DFT results

DFT-PBEsol predicts that Pb2SbI [P3m1] has a lowest optical phonon at the zone centre (negative if imaginary) of 50.07 cm⁻¹. PBE+D3(BJ) predicts that 1T-niobium ditelluride [P3̄m1] (remark: without LO-TO splitting) has a highest zone-center phonon of 259 cm-1. Measurements on NbTe2 (monoclinic distorted 1T, C2/m) find a highest zone-centre phonon of 254.1 cm⁻¹ (Raman spectroscopy).